Calculated properties

LAK gives HfSiO4 in I41md (remark: doubtful: it includes the strain energy of another functional's geometry) an E_form of -3.2 eV per atom. As measured, HfSiO4 (I41/amd) has a formation enthalpy of -2050 kJ/mol (powder, 298 K, drop solution calorimetry).

GGA-PBEsol predicts that Ca₃MgCdO₅ in Imm2 has an E_form of -2.6 eV per atom.

GGA-PBEsol gives WRuO₄ in Cmmm an E_form of -1.6 eV per atom.

GGA-PBEsol gives In₂ScAlO₆ in R3 an E_form of -2.5 eV per atom.

GGA-PBEsol predicts that TaNbTe₈ in P422 (remark: doubtful: it includes the strain energy of another functional's geometry) has an E_form of -0.3 eV per atom.

SevenNet-l3i5 (machine-learned potential) gives tetragonal lead(II) oxide (remark: doubtful: it includes the strain energy of another functional's geometry) an E_form of -1.1 eV per atom. When it is measured, the formation enthalpy is -1.135 eV/atom (litharge, 298 K).

WC predicts that β-silicon nitride has an E_form of -1.4 eV per atom. Experimentally, Si3N4 (P63/m) has a formation enthalpy of -828 kJ/mol (powder, 298.15 K, fluorine combustion calorimetry).

GGA-PBE predicts that PdNiGe₂ in P2₁/m has an E_form of -0.4 eV per atom.

LDA gives W₂MoSi₆ in C222 an E_form of -0.4 eV per atom.

PET-MAD-S 1.6+D3(BJ) (machine-learned potential) gives Si2SeS3 in Cm an E_form of -0.7 eV per atom.

LDA predicts that In₃Al₃Sb₂PAs₃ in P31m (remark: doubtful: it includes the strain energy of another functional's geometry) has an E_form of -0.2 eV per atom.

PET-OMat-S+D3(BJ) (machine-learned potential) predicts that a nanosheet of ZrSnS₂Se₂ in Pm (1 layer) has an E_form of -0.8 eV per atom.